VCd2BiO6 (space group Cmc21) | DFT-HSE06 | computed Eg^dir: 3.56 eV; vs measured: band gap = 2.78 eV (powder, 295 K, diffuse reflectance)
Pt3PdS4 (space group P42/m) | DFT-HSE06 | computed Eg^dir: 1.02 eV
K3LuO6 (space group R32) | DFT-HSE06 | computed Eg^dir: 4.08 eV | crystal density: 1.97 g/cc
ZnSrSbF (space group P4/nmm) | DFT-HSE06 | computed Eg^dir: 0.56 eV
GaCsO2 (space group Fd-3m) | DFT-HSE06 | computed Eg^dir: 4.84 eV
TcP4 (space group P-1) | DFT-HSE06 | computed Eg^dir: 1.05 eV
RbI (space group P63/mmc) | DFT-HSE06 | computed Eg^dir: 4.69 eV; vs measured: RbI (rocksalt, Fm-3m): band gap = 6.1 eV
Th5Bi2S13 (space group P-3m1) | DFT-HSE06 | computed Eg^dir: 1.54 eV
RhKO2 (space group R-3m) | DFT-HSE06 | computed Eg^dir: 3.55 eV
MgSr2P2 (space group Pnma) | DFT-HSE06 | computed Eg^dir: 1.91 eV
PrLiO2 (space group P4/mmm) | DFT-HSE06 (remark: 4f levels left out) | computed Eg^dir: 2.24 eV
Sn2P2Se6 (tin selenohypodiphosphate) (space group P21/c) | r2SCAN+rVV10 | computed Eg^dir: 1.50 eV; vs measured: band gap = 1.73 eV (single crystal)
BeLa2Ca2N4 (space group I4/mmm) | DFT-HSE06 | computed Eg^dir: 1.34 eV
InHgPbF7 (space group Cm) | DFT-HSE06 | computed Eg^dir: 4.91 eV | crystal density: 6.80 g/cc | ΔE vs. competing phases: 49 meV atom⁻¹
HgF2 (mercuric fluoride) (space group P63/mmc) | DFT-HSE06 | computed Eg^dir: 2.56 eV
ThYTeBr5 (space group Pm) | DFT-HSE06 | computed Eg^dir: 2.69 eV